| Formula | Symmetry | Theory | Result | measured |
|---|---|---|---|---|
| Ag1 Sr1 Te3 Y1 | Cmcm | HSE06 hybrid DFT | calculated direct band gap 1.68 eV; calculated E$_{gap}$ with SO coupling 1.16 eV; calculated E$_g$^dir (with SOC) 1.47 eV | - |
| Au1 Li3 Na2 O4 | C2/m | HSE06 hybrid DFT | calculated direct band gap 3.76 eV; calculated E$_{gap}$ with SO coupling 3.80 eV; calculated E$_g$^dir (with SOC) 3.80 eV | - |
| MnGa2S4 | I-42m | HSE06 hybrid DFT | calculated direct band gap 2.64 eV | MnGa2S4 (I-4): band gap 3.47 eV (single crystal, in the basal plane, spectroscopic ellipsometry) |
| Br2 Cl1 Rb1 Sn1 | I4/mcm | HSE06 hybrid DFT | calculated direct band gap 1.43 eV; calculated E$_{gap}$ with SO coupling 1.08 eV; calculated E$_g$^dir (with SOC) 1.08 eV | - |
| Ca1 Cu2 F9 | P321 | HSE06 hybrid DFT | calculated direct band gap 0.82 eV | - |
| Ba1 Li2 Sb2 | I4/mmm | r2SCAN+rVV10 | calculated direct band gap 0.62 eV; calculated E$_{gap}$ with SO coupling 0.00 eV | - |
| H1 Li1 O5 P1 Sn1 | P$\bar{1}$ | r2SCAN meta-GGA | calculated direct band gap 3.34 eV; calculated E$_{gap}$ with SO coupling 3.10 eV | - |
| O4 Sr1 Y2 | Cmcm | HSE06 hybrid DFT | calculated direct band gap 4.76 eV; calculated E$_{gap}$ with SO coupling 4.69 eV | O4 Sr1 Y2 (Pnma): band gap 6.1 eV (vacuum-ultraviolet reflectance) |
| rhombohedral Sb2Te3 | R-3m | GW (G0W0 from HSE06) | calculated direct band gap 0.50 eV; Z factor at the valence band edge 0.77; quasiparticle renormalization factor Z at the CBM 0.78 | - |
| Ga1 H1 P1 Rb1 | P3m1 | HSE06 hybrid DFT | calculated direct band gap 2.55 eV; calculated E$_{gap}$ with SO coupling 2.54 eV | - |
| Ag2 Br8 Rb1 Te1 | P$\bar{1}$ | HSE06 hybrid DFT | calculated direct band gap 0.52 eV; calculated E$_{gap}$ with SO coupling 0.32 eV | - |
| O8 Sc1 V2 Y1 | I$\bar{4}$m2 | r2SCAN meta-GGA | calculated direct band gap 3.16 eV | - |
| Al1 In1 La2 O6 | P2$_1$/c | HSE06 hybrid DFT | calculated direct band gap 5.96 eV; calculated E$_{gap}$ with SO coupling 5.72 eV | - |
| CuSe6F2 | P-1 | HSE06 hybrid DFT | calculated direct band gap 1.71 eV | - |
| N2 Se1 Zr2 | Immm | HSE06 hybrid DFT | calculated direct band gap 2.49 eV; calculated E$_{gap}$ with SO coupling 2.47 eV | - |
| Ca2 O11 P3 V1 | P2$_1$/c | HSE06 hybrid DFT | calculated direct band gap 3.44 eV | - |